DFT results

Q: What does r2SCAN meta-GGA give for ZrPt in Cmcm?
A: The theoretical density is 12.42 g/cm^3, the energy above the lowest-energy combination of other phases is -136 meV atom⁻¹, the energy of cohesion is 6.89 eV/atom and the electronic DOS g(E_F) is 0.38 per eV per atom.

Task: estimate the HSE06 hybrid DFT result for monoclinic Cu₂SiSe₃ in Cc, No. 9.
Answer: computed minimum direct band gap 1.45 eV

Task: estimate the PBEsol against the same mixture result for orthorhombic Ta₃N₅ in Cmcm, No. 63 (compare: mixture).
Answer: energy above the competing phase assemblage at the GGA-PBEsol level -3 meV atom⁻¹

Q: What does VASP (PBEsol with hybrid band edges) give for P-doped ZnTe (10^16.9 cm⁻³) grown at 400 °C with an anion share of 0.3 (remark: in holes, at the solubility limit)?
A: The log₁₀(doping limit/cm⁻³) is 17.11.

Q: What does HSE06 hybrid DFT give for monoclinic RhSbF₈ in C2/m, No. 12?
A: The computed minimum direct band gap is 3.11 eV.

Task: estimate the r2SCAN+rVV10 result for cubic Li₂PtAl(111) in F4̄3m, No. 216.
Answer: surface energy γ 1.02 J/m²

Q: What does r2SCAN+rVV10 give for tetragonal BaZnTiSe₄ in P4/nbm, No. 125?
A: The formation enthalpy is -1.46 eV/atom.

Q: What does DD-r2SCANH with spin-orbit coupling give for tetragonal HfNI in P4/nmm, No. 129?
A: The computed energy band gap is 2.92 eV.

Task: estimate the r2SCAN meta-GGA result for hexagonal MgPd₂Sn in P6₃/mmc, No. 194.
Answer: theoretical density 8.12 g/cm^3, energy above the lowest-energy combination of other phases 83 meV atom⁻¹, energy of cohesion 3.88 eV/atom and electronic DOS g(E_F) 0.41 per eV per atom

Q: What does r2SCAN+U give for cubic Sr₂MnFeO₆ in Fm3̄m, No. 225?
A: The maximum local magnetic moment is 3.60 μB, the spontaneous magnetization is 0.78 T, the abs((N_↑ − N_↓)/(N_↑ + N_↓)) at E_F is 22 % and the lowest energy among non-FM spin configurations, referenced to FM is 38 meV per magnetic atom.

Task: estimate the r2SCAN meta-GGA result for orthorhombic ordered Sc₀.₅Ga₀.₅N(110) in Pmc2₁, No. 26.
Answer: E_vac − E_VBM (slab's XC functional) 4.79 eV and EA (slab functional) 1.89 eV

Task: estimate the HSE (25% exact exchange in Si, 33% in Ge) result for gallium-doped germanium grown at 900 °C with a dopant concentration of 10^20.57 cm⁻³.
Answer: acceptor ionization energy 0.00983 eV

Q: What does our DFT code (PBEsol) give for Si: silicon with 1 As, 2 N and 1 H added, in charge state +1, structure a3607f?
A: The total energy change from the initial state is -0.24 eV.

Q: What does DFT (PBE) give for hexagonal LaNi₂ in P6/mmm, No. 191?
A: The theoretical density is 7.31 g/cm^3, the energy above the lowest-energy combination of other phases is 19 meV atom⁻¹, the energy of cohesion is 4.90 eV/atom and the electronic DOS g(E_F) is 1.30 per eV per atom.

Task: estimate the r2SCAN+rVV10 result for triclinic RuSb₂Te in P1̄, No. 2.
Answer: total magnetic moment per atom 0.00 Bohr magnetons per atom

Task: estimate the DFT (PBE) result for L10 CuAu in P4/mmm.
Answer: volume 15.0 Å^3/atom
Measurements on it find a volume of 14.39 Å³/atom (diffraction).

Q: What does optB86b-vdW give for ThTeSe4 in Cmc21?
A: The theoretical density is 5.88 g/cm^3.

Task: estimate the HSE06 hybrid DFT result for monoclinic K₂CdSiO₄ in P2₁, No. 4.
Answer: computed energy band gap 4.39 eV

Q: What does r2SCAN meta-GGA give for CsNdNb2O7 in Pmc21?
A: The volume is 15.3 Å^3/atom.
Experiment gives CsNdNb2O7 (Pmc21) a volume of 15.13 Å³/atom (diffraction).

Q: What does DFT (PBE) give for tetragonal Mn₂B in I4/mcm, No. 140?
A: The maximum local magnetic moment is 0.82 μB, the spontaneous magnetization is 0.00 T, the abs((N_↑ − N_↓)/(N_↑ + N_↓)) at E_F is 0.0 % and the lowest energy among non-FM spin configurations, referenced to FM is -10 meV per magnetic atom.

Task: estimate the r2SCAN meta-GGA result for rhombohedral Pb₂LuNbO₆ in R3, No. 146.
Answer: computed energy band gap 3.32 eV

Task: estimate the r2SCAN meta-GGA result for orthorhombic DyNiGe₂ in Immm, No. 71.
Answer: formation enthalpy -0.74 eV/atom

Q: What does the study of a defect (r2SCAN+rVV10, against HSE06's band edges) give for H at an interstitial site (Hᵢ) in cubic Rb₂SeF₆ in Fm3̄m, No. 225?
A: The ΔH_f of the defect at E_F = E_VBM + E_g/2 in its most favorable growth limit is 1.22 eV.

Task: estimate the r2SCAN meta-GGA result for rhombohedral Ir₃Te₈.
Answer: formation enthalpy -0.29 eV/atom